DFT results

Formula	Symmetry	System	Method	Result	experimental value
dihafnium selenide	P6₃/mmc	(0001) surface, 12.2 Å thick film	DFT-r2SCAN	density of states within about 0.2 eV of the Fermi energy 1.269 states/eV per atom	-
Mg2Ge2S3Te3	Cm	-	DFT-r2SCAN	crystal density 4.304 g/cc; average distance from each atom to its closest neighbor 2.487 Å; cell length a 17.93 Å; unit-cell edge length b 3.828 Å; c 7.598 Å; β (conventional cell) 95.55 °	-
Pb₅Se₅S	C2/m	-	PET-MAD-S 1.6 (machine-learned potential)	Voigt–Reuss–Hill shear modulus 17.96 GPa; isotropic Young's modulus in the Voigt–Reuss–Hill (VRH) scheme 46.81 GPa; frequency of the highest optical mode at Γ in the computed cell 160.1 cm⁻¹; Poisson's ratio (Hill) 0.303; polycrystalline longitudinal sound velocity 2.934 km s⁻¹; polycrystalline shear wave velocity 1.558 km s⁻¹	-
tetragonal strontium titanate	I4/mcm	-	DFT-HSE06	theoretical largest gap near EF 3.432 eV; theoretical occupied-unoccupied gap 3.432 eV	band gap = 3.26 eV (perovskite, single crystal, 3 K, optical absorption)
NbAu₄Ag	P4/mmm	-	MACE-MPA-0 (machine-learned potential)	Voigt–Reuss–Hill shear modulus 31.73 GPa; isotropic Young's modulus in the Voigt–Reuss–Hill (VRH) scheme 87.91 GPa; C11 174.8 GPa; C12 99.18 GPa; C13 111.1 GPa; C33 157.4 GPa	-
MgPb₃S₂Se₂	R3m	-	DFT-HSE06	theoretical largest gap near EF 0.776 eV; theoretical occupied-unoccupied gap 0.776 eV	-
ZrTi₃Nb₃	-	(001) thin film, thickness ≈ 15 Å, indices referred to the ordered cell	OFR2	density of states within about 0.2 eV of the Fermi energy 1.496 states/eV per atom	-
Co₃Ni₂ZnSi₉	C2	middle pair	DFT-PBEsol	density of states within about 0.4 eV of the Fermi energy 0.339 states/eV per atom	-
InSiTe₃	C2/m	two-dimensional crystal, 2-layer slab	HISS	electron affinity 4.40 eV	-
Sc5RhIn4	P4/mmm	(110) surface, 8.9 Å film	DFT-HSE06	work function φ 3.87 eV	-
RhPd₄Ni₄	I4/mmm	(110) surface, 22.4 Å thick film	DFT-PBEsol	density of states within about 0.2 eV of the Fermi energy 1.422 states/eV per atom; spin polarization P close to the Fermi level -61.35 %; largest local spin magnetic moment μ_spin 0.954 μB	-
Sc₃RhCu₂	P3̄m1	(101̄0) surface, 11.8 Å thick film	DFT-r2SCAN	work function φ 3.37 eV	-
TlAgMnSnBr₆	R3	-	DFT (LDA)	theoretical band gap Eg 1.23 eV	-
Be3HgS4	P-43m	-	r²SCAN+rVV10	E_f -0.93 eV atom⁻¹	-
SrMg₂PtIn	I4mm	(100) surface, 10.9 Å thick film	DFT-r2SCAN	average distance from each atom to its closest neighbor 2.777 Å; z_max − z_min of the slab's atomic positions 9.243 Å; shortest interatomic distance 2.592 Å	-
Cs₂AuCuSeS	P1	-	DFT-HSE06	theoretical band gap Eg 2.50 eV	-